SevenNet-0 (machine-learned potential) run on Sc2InN3 (C2/m), -0.8% biaxial strain in the (001) plane finished: volume per atom = 11.8 Å^3/atom
DFT-r2SCAN run on PbTi2SnO6 (P4mm), +1.5% biaxial strain in the (110) plane finished: volume per atom = 13.5 Å^3/atom
LAK run on InGa4P5 (I-4m2) finished: volume per atom = 22.1 Å^3/atom
DFT (LDA) run on Sn2PbSi (Pmm2), +1.5% biaxial strain in the (001) plane finished: volume per atom = 30.7 Å^3/atom
DFT-PBE run on Si2CGe (P-4m2), +1% uniaxial strain along [110] finished: volume per atom = 15.5 Å^3/atom
PET-OMAD-S (machine-learned potential) run on C3Si2 (R3m), +0.5% biaxial strain in the (0001) plane finished: volume per atom = 9.8 Å^3/atom
DFT-PBEsol run on GeSiN2O (Cm), +2.4% uniaxial strain along [001] finished: volume per atom = 13.1 Å^3/atom
LCBOP (force field) run on diamond (C), at 4 GPa finished: volume per atom = 5.6 Å^3/atom; vs lab value: C (Fd-3m) at ambient pressure: volume 5.67 Å³/atom (303 K, diffraction)
DFT-PBEsol run on β-Sn3N4 finished: volume per atom = 16.5 Å^3/atom
Vashishta (force field) run on SiO2 (Ama2), +1% biaxial strain in the (100) plane finished: volume per atom = 14.8 Å^3/atom; vs lab value: unstrained SiO2 (P3121): volume 12.62 Å³/atom (diffraction)
DFT-r2SCAN run on Ta2CN (P3m1), -3% biaxial strain in the (0001) plane finished: volume per atom = 13.0 Å^3/atom
DFT-PBEsol run on ScAlO3 (R32) finished: volume per atom = 10.0 Å^3/atom; vs lab value: ScAlO3 (Pnma): volume 9.30 Å³/atom (diffraction)
DFT-r2SCAN run on BaSi6N8 (Imm2), -0.5% biaxial strain in the (100) plane finished: volume per atom = 11.9 Å^3/atom
GFN1-xTB (tight binding) run on hcp Pd (P63/mmc) finished: volume per atom = 15.9 Å^3/atom; vs lab value: Pd (Fm-3m): volume 14.71 Å³/atom (diffraction)
EAM (force field) run on Ni finished: volume per atom = 10.9 Å^3/atom; vs lab value: volume 10.94 Å³/atom (293 K, diffraction)
DFT-r2SCAN run on Ni3In2Sb2 (C2/m), +3% biaxial strain in the (001) plane finished: volume per atom = 18.7 Å^3/atom